Calculated properties

## Fe4CoNi3 (I4/mmm), +3% uniaxial strain along [001]
PBEsol results
cell volume per atom: 10.8 Å^3/atom

## AsGa<sub>3</sub>P<sub>2</sub> (I-4m2)
GFN1-xTB (tight binding) results
cell volume per atom: 23.0 Å^3/atom

## ordered Zr<sub>0.25</sub>Ti<sub>0.75</sub>O<sub>2</sub> (P2)
AM05 results
cell volume per atom: 10.7 Å^3/atom

## B<sub>5</sub>GaN<sub>3</sub>Sb<sub>3</sub> (P-6m2)
rev-vdW-DF2 results
cell volume per atom: 15.5 Å^3/atom

## Li<sub>2</sub>O<sub>4</sub>SiSr (P3<sub>1</sub>21)
PET-OMat-S (machine-learned potential) results
cell volume per atom: 11.6 Å^3/atom

## Co<sub>4</sub>Si<sub>4</sub>TiV<sub>2</sub>Zr (Pm), (001) plane strained biaxially by +2%
PET-OMat-S (machine-learned potential) results
cell volume per atom: 13.3 Å^3/atom

## Ni2Cu3 (I4/mmm), +2% uniaxial strain along [110]
PBEsol results
cell volume per atom: 10.9 Å^3/atom

## ThBiTe (P4/nmm)
AM05 results
cell volume per atom: 30.2 Å^3/atom

## Br<sub>6</sub>GeRb<sub>2</sub>Sn (P4/mmm)
PBEsol+D3 results
cell volume per atom: 34.7 Å^3/atom

## W2MoReTe8 (Pm)
PBE+D3(BJ) results
cell volume per atom: 24.5 Å^3/atom

## CoO<sub>3</sub>Sc perovskite, under 3 GPa
PBEsol results
cell volume per atom: 9.0 Å^3/atom

## RuCu2Al (Fm-3m)
PBE results
cell volume per atom: 13.1 Å^3/atom

## ordered Hf<sub>0.5</sub>Ti<sub>0.5</sub>O<sub>2</sub> (P-4m2), under 6 GPa
PBEsol results
cell volume per atom: 10.0 Å^3/atom

## Y<sub>5</sub>AlN<sub>6</sub> (yttrium aluminum nitride) (P-6m2)
PET-MAD-S 1.6+D3(BJ) (machine-learned potential) results
cell volume per atom: 16.0 Å^3/atom

## Fe<sub>3</sub>NiCr<sub>2</sub>O<sub>8</sub> (iron nickel chromium oxide) (C2/m)
PBE+U results
cell volume per atom: 10.9 Å^3/atom

## Co-Pt-Ni compound CoPtNi (P3m1), +1.5% uniaxial deformation along [11-20]
EAM (force field) results
cell volume per atom: 12.3 Å^3/atom

## HfNb<sub>2</sub>N<sub>3</sub> (hafnium niobium nitride) (I4/mmm), (110) plane strained biaxially by +1%
MACE-MPA-0 (machine-learned potential) results
cell volume per atom: 11.5 Å^3/atom

## C<sub>5</sub>Ge<sub>3</sub>Si<sub>4</sub>Sn<sub>4</sub> (P3m1)
LDA results
cell volume per atom: 16.4 Å^3/atom

## Ta5W3 (Im-3m)
EAM (force field) results
cell volume per atom: 17.0 Å^3/atom

## HfTe5 (Cmcm), +2% biaxial strain in the (010) plane
SevenNet-0+D3(BJ) (machine-learned potential) results
cell volume per atom: 32.3 Å^3/atom
measured: unstrained HfTe5 (Cmcm): volume = 32.95 Å³/atom (diffraction)

## TiNiSi (F-43m)
PET-MAD-S 1.6 (machine-learned potential) results
cell volume per atom: 14.1 Å^3/atom
measured: TiNiSi (Pnma): volume = 13.19 Å³/atom (diffraction)

## TiSi3O8 (R3m), -1.5% uniaxial strain along [1-100]
PET-OMat-S (machine-learned potential) results
cell volume per atom: 18.0 Å^3/atom

## ordered Sn<sub>0.25</sub>Si<sub>0.25</sub>Ge<sub>0.5</sub> (P3m1), -2.4% uniaxial deformation along [11-20]
PET-MAD-S 1.6+D3(BJ) (machine-learned potential) results
cell volume per atom: 24.5 Å^3/atom

## TiW<sub>2</sub>NbS<sub>8</sub> (titanium tungsten niobium sulfide) (P3m1), (0001) plane strained biaxially by -1%
PBE+D3(BJ) results
cell volume per atom: 17.6 Å^3/atom

## ordered PbS<sub>0.5</sub>Se<sub>0.5</sub> (P4/mmm), +2% uniaxial deformation along [001]
MACE-MPA-0 (machine-learned potential) results
cell volume per atom: 29.2 Å^3/atom

## AuIn<sub>2</sub>Sb<sub>2</sub> (gold indium antimonide) (P-1)
PET-OMAD-S (machine-learned potential) results
cell volume per atom: 24.6 Å^3/atom

## TaMoC<sub>2</sub> (tantalum molybdenum carbide) (P4/mmm), -1% uniaxial deformation along [110]
r²SCAN+D3(BJ) results
cell volume per atom: 10.6 Å^3/atom

## In2BAlN4 (I-4), +1% biaxial strain in the (001) plane
PET-MAD-S 1.6 (machine-learned potential) results
cell volume per atom: 11.2 Å^3/atom

## Cu<sub>2</sub>ZnSnS<sub>4</sub> (copper zinc tin sulfide) (I-42m), (100) plane strained biaxially by +1.6%
PBE results
cell volume per atom: 20.7 Å^3/atom
measured: unstrained Cu2ZnSnS4 (I-4): volume = 20.02 Å³/atom (293 K, diffraction)

## rock-salt CsBr (Fm-3m)
PBE+D3 results
cell volume per atom: 52.2 Å^3/atom

## H-BLaO<sub>3</sub>
PBE results
cell volume per atom: 13.1 Å^3/atom
measured: volume = 12.86 Å³/atom (diffraction)

## CdZn<sub>2</sub>O<sub>3</sub> (cadmium zinc oxide) (P3m1), (0001) plane strained biaxially by -1%
MACE-MPA-0 (machine-learned potential) results
cell volume per atom: 13.7 Å^3/atom